First-principles data

## zinc sulfide (ZnS) in F4̄3m, coherent twin interface on the (111) plane, twinned by rotation, not reflection, normal strain −3%, stress held constant and its work counted
PBEsol on r2SCAN geometries results
step in an electron's potential energy across the fault (going towards the cation face): 0.012 eV

## interstitial Mo inside the layer in free-standing monolayer 2H-MoTe2
r2SCAN+rVV10 results
remark: such values missed their lab check
transition level above valence band (0/-1): 1.10 eV
transition level below conduction band (0/-1): 0.07 eV
transition level relative to the vacuum level (0/-1): -3.97 eV
transition level above valence band (-1/-2): 1.64 eV
transition level below conduction band (-1/-2): -0.46 eV
transition level relative to the vacuum level (-1/-2): -3.44 eV

## defect complex of an oxygen vacancy and an added hydrogen atom near the a-SiO₂/a-InGaZnO₄ heterointerface, within non-crystalline InGaZnO₄, 6.3 Å from interface no. 2
HISS results
remark: one site in one model; an unsure charge correction; a lower structure may be missing; the passivant doesn't stay bonded at the defect; not checked against measurements
binding energy (positive if bound) relative to a free H atom (Fermi level at the VBM of amorphous InGaZnO4): 6.06 eV
binding energy (positive if bound) relative to a free H atom (Fermi level at mid-gap of amorphous InGaZnO4): 4.29 eV

## SiO₂ (amorphous, low density), one He atom
r2SCAN on r2SCAN+rVV10 geometries results
remark: not checked against measurements; the glass is a bond-switching model; in some cells what the saddle joins is unconfirmed, or the top is approximate, as no saddle converged
barrier to permeation (highest point of the easiest path through the glass, relative to the free gas, median over 5 cells): 0.02 eV
barrier to diffusion (highest point of the easiest path through the glass, relative to the lowest site, median over 5 cells): 0.02 eV

## reaction MoH2Cp2(g) + 20 H2O(g) → Mo(s) + 10 CO2(g) + 26 H2(g)
RPBE//rev-vdW-DF2 results
remark: this method missed its lab check, putting depositions too far uphill
electronic reaction energy: 7.07 eV
reaction free energy with each gas at 1 bar (200 °C): -4.90 eV
reaction free energy with each gas at 1 bar (300 °C): -6.48 eV
reaction free energy with each gas at 1 bar (400 °C): -8.13 eV

## ZrO₂:Al,F (P21/c monoclinic) with 3.12% cation-site Al and 1.56% anion-site F, fully relaxed, single Zr₃₁AlO₆₃F SQS
r2SCAN+rVV10 results
remark: not checked against measurements
Hill bulk modulus: 182 GPa
Hill shear modulus: 85 GPa

## orthorhombic YF3 in Pnma, Ge on Y's site
r2SCAN results
unpaired electrons (charge +1): 0.0
unpaired electrons (charge -1): 0.0
unpaired electrons (charge -2): 1
unpaired electrons (charge -3): 0.0
local moment on the Ge atom (charge -2, in its PAW sphere): 0.42 μB

## Co (bulk) in P63/mmc, etch reaction Co(s) + Htfac(g) → Co(tfac)(g) + 0.5 H2(g) (tfac = trifluoroacetylacetonate)
r2SCAN+rVV10 results
overall reaction energy per atom removed: 2.78 eV

## WF6 adsorbed on W(110), with half a layer of O in threefold hollows (2×1), coverage 0.88 per nm², intact
rev-vdW-DF2 results
remark: not checked against measurements
adsorption energy (negative if bound): -0.23 eV

## one chromium adatom on free-standing graphene bearing a Stone-Wales defect, transition-state structure for through-plane migration across the sheet
r2SCAN+rVV10 results
remark: the atom heals the defect
distance from the sheet's mid-plane: 0.77 Å
Bader charge of Cr: 1.20 e
Hirshfeld moment of Cr: 3.02 μB
net spin moment: 2 μB
shortest Cr-C distance: 1.89 Å
deformation energy of the sheet: 7.74 eV

## free-standing (101) slab of polar orthorhombic (Pca21) HfO₂ with 8 cation layers, polar axis along c, 1 HF adsorbed on each surface per 36 Å² cell
r2SCAN+rVV10 results
remark: not checked against measurements
polar displacement in the film's middle as a share of the bulk's (along the bulk's direction): 50 %
polar displacement of the cations relative to the anions in the film's middle (in-plane magnitude): 0.149 Å
polar displacement of the cations relative to the anions in the film's middle (toward the positive face): 0.061 Å

## surface reaction cyclo[CCCHCHCH]* → CHCHCHCC* on a NbSi₂(101̄2) surface terminated by Si
harmonic transition-state theory on rev-vdW-DF2 results
remark: this method missed its lab check on barriers
log10 of the backward rate constant in s⁻¹ (300 °C): -2.7

## the reaction IrH(PF3)3* → IrH(PF3)2* + PF3* on Al/Ir-terminated IrAl(110)
harmonic transition-state theory on RPBE//rev-vdW-DF2 results
remark: the barrier may be too low, as DFT didn't follow the whole path
log10 of the forward rate constant in s⁻¹ (200 °C): 8.3
log10 of the forward rate constant in s⁻¹ (300 °C): 9.2
log10 of the forward rate constant in s⁻¹ (400 °C): 9.9
log10 of the backward rate constant in s⁻¹ (300 °C, per site at unit coverages): -1.1

## individual Mo atom on a free-standing 1H-TaS₂ monolayer in which O occupies one S site of the upper S plane, as adsorbed, incident from above
rev-vdW-DF2 results
Bader charge of Mo: 0.90 e
Hirshfeld moment of Mo: 0.00 μB
net spin moment: 0 μB
shortest Mo-O distance: 1.89 Å
shortest Mo-S distance: 2.31 Å
shortest Mo-Ta distance: 2.62 Å

## nickel monosilicide (NiSi) in Pnma, point defect Sn_{Si}
r2SCAN + defect scattering theory results
remark: not checked against measurements
residual resistivity in the dilute limit (averaged over directions): 1.77 μΩ cm per at.%
residual resistivity in the dilute limit (along a): 1.72 μΩ cm per at.%
residual resistivity in the dilute limit (along b): 1.94 μΩ cm per at.%
residual resistivity in the dilute limit (along c): 1.64 μΩ cm per at.%

## Al_N in the TiN(111)/m-HfO₂(001)/TiN(111) stack, outermost electrode layer at interface 1, site coordinated by 6 Ti, 6.3×10¹³ cm⁻²
LAK results
remark: one site in one model; the defect moves or rebonds away from this site; only its sign was checked against measurements
shift of the electron barrier (positive if the effective work function rises): 0.04 eV

## amorphous multicomponent oxide with In, Ga and Zn cations in a mole ratio of 5:1:6, Zn atom (bonded to 4 O; 2.55 Å from the defect) at an O vacancy holding two H (charge +2; as one H on metal and a hydroxyl; the missing O was bonded to 2 In and 1 Ga; nearest metals Ga at 1.7 Å, In at 2.1 Å, Zn at 3.2 Å, In at 3.3 Å and Zn at 3.4 Å)
r2SCAN results
remark: such values missed their lab check; a learned potential made the glass
quadrupole coupling C_Q of ⁶⁷Zn: 11.7 MHz
field-gradient asymmetry η: 0.52

## Heusler Ga₂RhLi
r2SCAN results
remark: not checked against measurements
electron-phonon coupling constant λ: 0.783
transport electron-phonon coupling constant λ_tr: 0.827
logarithmic average phonon energy ω_log: 10.1 meV
expt.: electron–phonon coupling constant 0.52 (polycrystal, by McMillan's formula, inverted McMillan formula from Tc and the Debye temperature)

## regular network Zn-O bond near the interface of a-InGaZn₄O₇ with an a-Al₂O₃ overlayer, 0.2 Å into the amorphous Al2O3 from interface 1, total charge 0, reaction: Zn-O + H2 → Zn-H + H-O
HISS + transition-state theory with a kT/h prefactor results
remark: one path at one site in one model; not checked against measurements
log10 of the zero-point-corrected forward rate per second (at 125 °C): -10.0
log10 of the zero-point-corrected forward rate per second (at 400 °C): -0.4
log10 of the zero-point-corrected reverse rate per second (at 125 °C): 7.8
log10 of the zero-point-corrected reverse rate per second (at 400 °C): 10.1

## gas-phase dissociative ionization e⁻ + BMe(NMe3) → B(NMe3) + CH3⁺ + 2 e⁻
CCSD(T)//ωB97X-D3(BJ) results
remark: not checked against measurements
thermochemical threshold energy at 0 K: 13.34 eV

## fourth transition state in the aqueous oxidation of the Ge-S bond of GeH2(OH)-SGeH3 (a cluster model of GeS2) by H2O2, 3 further explicit waters, etchant at 1 mol/L, multistep oxidation; at this point: Ge-S breaks and H transfer
ωB97M-V/SMD//B3LYP-D4 results
Ge-S Wiberg bond order (bond to the leaving group): 0.17
intrinsic atomic orbital charge on the central Ge: 1.11 e
intrinsic atomic orbital charge on the leaving S: 0.15 e

## amorphous multicomponent oxide with In, Ga and Zn cations in a mole ratio of 1:2:1, O atom (bonded to 1 In and 2 Ga; 3.53 Å from the defect) at interstitial H (charge +1; as a hydroxyl; nearest metals Ga at 2.4 Å, Zn at 2.7 Å, In at 2.7 Å, Ga at 2.8 Å and In at 3.0 Å)
r2SCAN results
remark: not checked against measurements; a learned potential made the glass; without the cell's charged background, about 0.2 eV higher per unit of positive charge; with the core hole its sign may differ
initial-state O 1s binding-energy shift (relative to its element's mean in the defect-free film): 0.34 eV
initial-state O 1s binding-energy shift (relative to the same atom without the defect): 0.10 eV

## the gas-phase dissociative electron attachment e⁻ + Nb(SiH3)Cl4 → Nb(SiH3)Cl3⁻ + Cl
ωB97M-V//ωB97X-D3(BJ) results
remark: not checked against measurements
thermochemical threshold energy at 0 K: 0.57 eV

## polar orthorhombic (Pca21) HfO₂ with Sr on 3.12% of the cation sites and compensating vacancies on 1.56% of the O sites, film orientation (001), biaxial strain -2%, one Hf₃₁SrO₆₃ SQS, switching path: uniform, polar ↔ spacer layer swap
r2SCAN results
remark: not checked against measurements
switching barrier: 86.7 meV per formula unit
energy of the reversed state relative to the start, with the dopants left in place: 27.6 meV per formula unit
spontaneous polarization (half the charge switched along c): 54.0 μC/cm²